Computed values

Hf2ZrTiO8 (Cm) ([001] axis strained uniaxially by +3%) was studied in PBE, where its harmonic average of the effective mass of holes over crystal directions equals 2.679 m_0. Within rev-vdW-DF2, Ge2SbAlSe5 (P3m1) (remark: doubtful: the gap is so narrow that the bands may be inverted) is found to have a harmonic average of the effective mass of holes over crystal directions of 0.654 m_0. Within PBEsol, AgTlSe (Pnma) is found to have a calculated Eg (direct) of 0.554 eV. Within rev-vdW-DF2, SiWO5 (Pm) (biaxially strained by +1.5% in the (001) plane) is found to have an E_strain of 1.928 meV per atom and an average in-plane normal stress (+ tensile, − compressive) of 1.596 GPa. Within rev-vdW-DF2, Hf3S4Se2 (P-3m1) (remark: doubtful: the gap is so narrow that the bands may be crossed or inverted) is found to have a calculated band gap Eg of 0.12 eV. ordered Mg0.2Zn0.8O (C2/m) (uniaxially strained by +2.25% along [001], zero transverse strain) was studied in r²SCAN+D4, where its calculated Eg (direct) equals 2.320 eV. In experiments on Mg0.2Zn0.8O (alloy, Fm-3m), the smallest direct gap is 4.73 eV (film, abstract says band gap). SnSi2O6 (C2) was studied in HSE03, where its calculated band gap Eg equals 5.00 eV. Sc2AlN3 (C2/m) was studied in PBE, where its average electron effective mass equals 0.30 m_0. Within LDA, CsMn2P2 (I4/mmm) (spins alternating (110) planes) is found to have a net magnetic moment μ of 0.00 μ_B/atom. Within AM05, t-hafnium oxide is found to have a calculated band gap Eg of 4.67 eV. As measured, HfO2 (phase not stated) has a band gap of 5.5 eV. Within PET-OMAD-S (machine-learned potential), a sheet of TiZr2S6 (+1.2% uniaxial strain in its plane, at right angles to a shortest lattice vector) is found to have an E_strain of 1.124 meV per atom and a uniaxial stress as force per unit width (positive for tension) of 0.822 N/m. Within PET-OMAD-S+D3(BJ) (machine-learned potential), Ag2AlGaSe4 (I-4) is found to have a C11 of 80.63 GPa, a C12 of 62.50 GPa, a C13 of 57.28 GPa, a C33 of 70.90 GPa and a C44 of -16.49 GPa. zirconia (ZrO2) (P4_2/nmc) was studied in AM05, where its E_form equals -3.50 eV/atom. Measurements on ZrO2 (α, P21/c) find a formation enthalpy of -1097.5 kJ/mol, or -3.7915 eV/atom (298 K). strontium aluminum niobate (Sr2AlNbO6) (P4/mmm) was studied in PBE, where its volume per atom equals 12.3 Å³/atom. Cu2CN2 (I4/mmm) (-0.75% biaxial strain in the (100) plane) was studied in WC, where its calculated Eg (direct) equals 1.289 eV. delafossite CuInO2 (R-3m) (+1.6% biaxial strain in the (11-20) plane) was studied in r2SCAN (remark: without LO-TO splitting), where its maximum zone-center phonon frequency (no LO-TO splitting) equals 642 cm^-1. As measured, unstrained CuInO2 (3-layer polytype, R-3m) has a highest zone-centre phonon of 678 cm⁻¹ (powder, Raman). Within PET-OMAD-S+D3(BJ) (machine-learned potential), Janus SnSSe (P3m1) is found to have a volume per atom of 22.3 Å³/atom. Within HSE06, shandite Co3InSnS2 (under +2.25% shear between [11-20] and [0001]) (remark: doubtful: the step to a band edge, which was taken from another method's bands, may not hold here) is found to have a calculated band gap Eg of 0.83 eV. Within PBEsol, Pd5Al3 (Pbam) (biaxially strained by +3% in the (010) plane) is found to have a calculated band gap Eg of 0.00 eV. Within LDA, MnFeNi6 (P4/mmm) is found to have an E_form of -0.06 eV/atom. Within PBE0@PBE, ordered Mg0.25Hg0.75S (Amm2) (with the lattice vectors of MgCd3S4) is found to have a calculated band gap Eg of 1.76 eV. Within PBE, LiNbS3 (R3c) is found to have a harmonic average of the effective mass of holes over crystal directions of 0.780 m_0. Within LDA, Sb2STe2 (R3m) (remark: without LO-TO splitting) is found to have a maximum zone-center phonon frequency (no LO-TO splitting) of 208 cm^-1. Within PBE, HfTiSn2O8 (P3m1) ([0001] axis strained uniaxially by +0.5%) is found to have a volume per atom of 28.6 Å³/atom.